Calculated properties

compound	space group	case	method	remark	result	experimental value
PtMn	P4/mmm	+0.75% biaxial strain in the (110) plane	optB88-vdW	-	density of electronic states g(E) within roughly 0.4 eV on either side of the Fermi level 0.583 states/eV per atom; maximum local spin moment 3.555 μ_B; E_strained − E_unstrained 1.314 meV atom⁻¹; direction-averaged in-plane stress σip (positive for tension) 1.930 GPa	unstrained PtMn (P4/mmm): ordered moment 4.3 μB (powder, for Mn, 295 K, neutron diffraction)
tetragonal Au8Al	I4/mmm	-	GGA-PBEsol	without LO-TO splitting	highest optical phonon frequency at Γ 183 cm^-1	-
tetragonal Co2ZrGe2	I4/mmm	biaxially strained by +1.6% in the (110) plane, cell otherwise fixed	LDA	-	density of electronic states g(E) within roughly 0.2 eV on either side of the Fermi level 0.630 states/eV per atom; E_strained − E_unstrained 9.594 meV atom⁻¹; direction-averaged in-plane stress σip (positive for tension) 6.626 GPa	-
orthorhombic Ba3Sr4O7	Immm	uniaxial strain ε = -2.4% along [001]	r²SCAN	-	lowest q = 0 optical phonon frequency ν_opt (minus sign if imaginary) 58.37 cm^-1; ⟨ε∞⟩ 3.709; polarization-averaged long-wavelength refractive index 1.926	-
hexagonal Sn3C	P6_3mc	-	GGA-PBEsol	-	formation enthalpy 0.53 eV per atom	-
rhombohedral B5N2P2Sb	R3m	-	r²SCAN	-	volume 10.6 Å³/atom	-
ZrIrCoAl	F-43m	-	PET-OMat-S (machine-learned potential)	-	volume 15.2 Å³/atom	-
tetragonal Ru2SiP	P4/mmm	-	GGA-PBEsol	doubtful	mean magnitude of the group velocity on the Fermi surface 4.602 10⁵ m/s	-
cubic lithium oxide (Li2O)	Fm-3m	-	optB88-vdW	without LO-TO splitting	highest optical phonon frequency at Γ 524 cm^-1	highest zone-centre phonon 520 cm⁻¹ (antifluorite, powder, Raman spectroscopy)
rhombohedral Lu3Se2SF3	R32	-	r2SCAN+SOC	-	formation enthalpy -3.08 eV per atom	-
TiSn3O8	Immm	-	r2SCAN+D3(BJ)	-	mixing energy relative to SnO2 and TiO2 in the P42/mnm structure 24.72 meV atom⁻¹	-
orthorhombic Ti2MoSn	Ama2	-	r²SCAN	-	volume 17.2 Å³/atom	-